Q: What does Stillinger-Weber (force field) give for monoclinic Cd6Te4SSe (space group Cm)?
A: The B0 is 47 GPa.

Q: What does vdW-DF2 give for rhombohedral Ba2IrNi (space group R3m)?
A: The enthalpy of formation is -0.40 eV/atom.

In experiments on unstrained CdF2 (Fm-3m), the highest zone-centre phonon is 315 cm⁻¹ (300 K, Raman scattering).
Task: estimate the DFT (PBEsol) result for cubic cadmium(II) fluoride (-1.5% uniaxial strain along [111]) (remark: without LO-TO splitting).
Answer: highest Γ-point phonon frequency 304 1/cm

Task: estimate the HSE06 hybrid DFT result for monoclinic NaLi3B2F10 (space group C2/m) (+1% biaxial strain in the (001) plane).
Answer: strain perpendicular to the (001) plane -0.785 %

Q: What does HSE06 hybrid DFT give for hexagonal InGaAlN3 (space group P63mc)?
A: The calculated band gap Eg is 2.10 eV.

Task: estimate the vdW-DF3-opt2 result for tetragonal AgSc2AsSe2 (space group I-4m2) (+3% uniaxial strain along [100]).
Answer: average volume per atom 27.5 Å³ per atom

Task: estimate the PBEsol+DMFT result for TaVSi2Sb2 (space group P4mm).
Answer: max. long-lived d moment (PM state) 0.150 Bohr magnetons, max. d-shell μ_inst 1.828 Bohr magnetons and quasiparticle mass enhancement 1/Z 1.138

Q: What does HSE06 hybrid DFT give for rhombohedral Ba2OsBiO6 (space group R-3) (-0.75% uniaxial strain along [1-100]) (remark: not the ground state)?
A: The maximum atom-resolved spin moment is 1.695 Bohr magnetons.

Q: What does DFT (PBEsol) give for hexagonal Sr2Zn2GeSn (space group P-6m2)?
A: The a-axis length is 4.453 Å, the cell length c is 8.922 Å, the density is 5.390 g cm⁻³ and the mean distance to the closest neighbouring atom is 2.832 Å.

When InTe (I4/mcm) is measured, the band gap is 0.22 eV (polycrystal, optical absorption).
Task: estimate the GW (G₀W₀@r²SCAN) result for monoclinic indium monotelluride (InTe) (space group C2/m).
Answer: calculated band gap Eg 1.13 eV

Q: What does OFR2 give for LaPdGe2Si (space group I4mm) (-1% biaxial strain in the (100) plane)?
A: The average volume per atom is 19.1 Å³ per atom.

Q: What does r²SCAN+D3(BJ) give for monoclinic WRe2S2Se4 (space group Cm)?
A: The average Re-site bond length (6 nearest neighbors) is 2.470 Å.

Q: What does DFT (PBEsol) give for orthorhombic FeRuGa6 (space group Pmn21)?
A: The modulus of rigidity (Hill average) is 69.85 GPa, the isotropic Young's modulus in the Voigt–Reuss–Hill (VRH) scheme is 175.3 GPa, the highest phonon frequency at q = 0 for the cell used in the calculation is 336.3 1/cm, the mixing energy relative to FeGa3 and RuGa3 in the P42/mnm structure is 5.251 meV atom⁻¹, the Voigt-Reuss-Hill Poisson ratio ν_VRH is 0.255 and the longitudinal sound speed in the polycrystalline material is 5.397 km s⁻¹.

Q: What does r2SCAN meta-GGA give for SnGe2S6 (space group C2/c)?
A: The CBM effective mass is 0.49 m_e.

Q: What does GAM give for triclinic Cd4ZnHgSe6 (space group P1)?
A: The enthalpy of formation is -0.45 eV/atom.

Q: What does GFN1-xTB (tight binding) give for tetradymite-type Bi2Te2Se (+1.5% uniaxial strain along [1-100])?
A: The average volume per atom is 28.5 Å³ per atom.

Task: estimate the r²SCAN+D4 result for trigonal ZnSbAs (space group P3m1) (on the lattice of HgSbAs).
Answer: calculated band gap Eg 0.00 eV

Q: What does r2SCAN meta-GGA give for GeSi3C6 (space group Cm) (at 15 GPa)?
A: The softest optical mode frequency at q = 0 (negative if unstable) is 161.5 1/cm.

Q: What does r2SCAN meta-GGA give for Rb2SCl4IBr (space group I4mm) (remark: without LO-TO splitting)?
A: The highest Γ-point phonon frequency is 327 1/cm.

Task: estimate the LDA (VWN) result for rhombohedral In5N4 (space group R-3m).
Answer: density of states within about 0.2 eV of the Fermi energy 0.082 states/eV per atom

Q: What does PET-OMat-S (machine-learned potential) give for LiMoOsAl (space group F-43m) (-1.2% biaxial strain in the (001) plane) (remark: without LO-TO splitting)?
A: The highest Γ-point phonon frequency is 472 1/cm.

Q: What does r²SCAN+D3(BJ) give for hexagonal Ti2Zn (space group P63/mmc)?
A: The calculated band gap Eg is 0.00 eV.

Task: estimate the HSE12s result for orthorhombic Nb2Pd (space group Fmmm) (+1% biaxial strain in the (100) plane, other dimensions held).
Answer: density of states within about 0.2 eV of the Fermi energy 0.582 states/eV per atom, avg. Fermi velocity vF 5.982 10⁵ m/s, E(ε) − E(0) 4.265 meV atom⁻¹ and average in-plane stress (tensile positive) 3.973 GPa

Q: What does DFT (PBEsol) give for cubic CsSrIrH6 (space group F-43m) (remark: without LO-TO splitting)?
A: The highest Γ-point phonon frequency is 1992 1/cm.

Measurements on ZnSiP2 (I-42d) find a smallest direct gap of 2.96 eV (chalcopyrite, 298 K, at Gamma).
Task: estimate the r2SCAN meta-GGA result for chalcopyrite zinc silicon phosphide (space group I-42d).
Answer: calculated lowest direct band-gap energy E_dir 1.556 eV

Q: What does PET-OMAD-S (machine-learned potential) give for orthorhombic HfSeH2 (space group Pmn21) (+1% uniaxial strain along [100])?
A: The softest optical mode frequency at q = 0 (negative if unstable) is 98.06 1/cm.

Task: estimate the DFT (PBEsol) result for orthorhombic Hg2Cd2SeTe3 (space group Fmm2).
Answer: B0 44 GPa

In the lab, NO2 (Im-3) shows a highest zone-centre phonon of 1724 cm⁻¹ (Raman).
Task: estimate the PBEsol+D3 result for monoclinic nitrogen dioxide (remark: without LO-TO splitting).
Answer: highest Γ-point phonon frequency 1766 1/cm

Task: estimate the DFT (PBEsol) result for trigonal LiIrS2 (space group P-3m1).
Answer: average volume per atom 15.6 Å³ per atom

Q: What does HSE06 hybrid DFT give for K2OsO2BrCl3 (space group Fmm2)?
A: The average Br nearest-neighbor distance is 2.556 Å.

Q: What does r²SCAN+rVV10 give for monoclinic Mg2HgN2 (space group C2/m)?
A: The CBM effective mass is 0.29 m_e.

Task: estimate the HSE06 hybrid DFT result for rhombohedral Ti2W3 (space group R-3m) (+1% biaxial strain in the (0001) plane) (remark: without LO-TO splitting).
Answer: highest Γ-point phonon frequency 279 1/cm